| compound | symmetry | system | theory | cell volume per atom [Å^3/atom] | lab value |
|---|---|---|---|---|---|
| α-nickel monosulfide | P6$_{3}$/mmc | -0.8% [1-100] uniaxial strain | MACE-MPA-0 (machine-learned potential) | 13 | unstrained NiS (P63/mmc): volume = 13.71 Å³/atom (300 K, diffraction) |
| Al$_{2}$SbP | P-4m2 | - | DFT-PBEsol | 25 | - |
| cubic boron monoarsenide | - | - | DFT-PBE | 14 | volume = 13.63 Å³/atom (diffraction) |
| gallium aluminum nitride GaAl$_{3}$N$_{4}$ | P3m1 | - | PET-OMat-S (machine-learned potential) | 11 | - |
| strontium calcium magnesium antimonide SrCaMg$_{4}$Sb$_{4}$ | C2/m | - | DFT-PBEsol | 29 | - |
| yttrium gallium nitride Y$_{3}$GaN$_{4}$ | P-4m2 | - | DFT (LDA) | 16 | - |
| cadmium tin sulfide CdSnS$_{2}$ | R3m | - | PET-MAD-S 1.6 (machine-learned potential) | 29 | - |
| cubic strontium difluoride | Fm-3m | - | DFT-PBE | 17 | volume = 15.54 Å³/atom (diffraction) |
| ScInN2 | R3m | - | DFT-PBEsol | 15 | - |
| hcp lutecium | - | - | DFT-PBE | 29 | volume = 29.69 Å³/atom (diffraction) |
| TiGeO$_{4}$ | Cmmm | - | SevenNet-0 (machine-learned potential) | 10 | - |
| magnesite (magnesium carbonate) | - | -0.5% (0001) biaxial strain | DFT-PBEsol | 9 | unstrained MgCO3 (R-3c): volume = 9.31 Å³/atom (diffraction) |
| zinc-blende cadmium(II) sulfide | F-43m | - | DFT-PBE | 26 | volume = 24.81 Å³/atom (diffraction) |
| hexagonal diamond Si | P63/mmc | -1.5% biaxial strain in the (10-10) plane | DFT-PBE | 20 | unstrained Si (Fd-3m): volume = 20.02 Å³/atom (diffraction) |
| GaBAs$_{2}$ | P-4m2 | +2.4% (001) biaxial strain | MACE-MPA-0 (machine-learned potential) | 19 | - |
| AlSb (aluminium antimonide) | F-43m | +1.5% [111] uniaxial strain | optB88-vdW | 30 | unstrained AlSb (F-43m): volume = 28.86 Å³/atom (diffraction) |
| half-Heusler ScPdSb | - | - | PET-OMAD-S (machine-learned potential) | 21 | - |
| InAl$_{3}$Sb$_{2}$As$_{2}$ | P-4m2 | - | DFT-PBEsol | 27 | - |
| cubic boron monophosphide | - | at 10 GPa | PET-MAD-S 1.6 (machine-learned potential) | 11 | BP (F-43m) at ambient pressure: volume = 11.68 Å³/atom (diffraction) |
| hexagonal palladium monotelluride | - | - | MACE-MPA-0 (machine-learned potential) | 22 | volume = 21.17 Å³/atom (diffraction) |
| LiIrAl2 | Fm-3m | - | PET-OMAD-S (machine-learned potential) | 13 | volume = 13.54 Å³/atom (diffraction) |
| tin germanide SnGe | F-43m | - | DFT-PBEsol | 28 | - |
| gallium aluminum antimonide GaAlSb$_{2}$ | P-4m2 | - | DFT (LDA) | 28 | - |
| rock-salt NaCl | Fm-3m | - | rSCAN | 22 | volume = 22.42 Å³/atom (295 K, diffraction) |
| cubic Laves phase ZrMo$_{2}$ | - | at 5 GPa | PET-OMAD-S (machine-learned potential) | 17 | ZrMo2 (Fd-3m) at ambient pressure: volume = 18.36 Å³/atom (diffraction) |
| intermetallic AgCuSn$_{2}$ | P-3m1 | - | DFT-PBE | 22 | - |
| B20 PtAl | - | - | DFT-PBEsol | 14 | - |
| chalcopyrite silver aluminium telluride | - | - | DFT-PBEsol | 30 | volume = 29.31 Å³/atom (diffraction) |
| titanium germanide TiGe | P6$_{3}$/mmc | - | optB88-vdW | 21 | - |
| strontium zinc arsenide SrZn$_{2}$As$_{2}$ | P-3m1 | - | PET-OMAD-S (machine-learned potential) | 22 | - |
| RbSe$_{3}$Cl | R3m | - | DFT-r2SCAN | 34 | - |
| Al2CGe | P63/mmc | - | DFT-r2SCAN | 13 | - |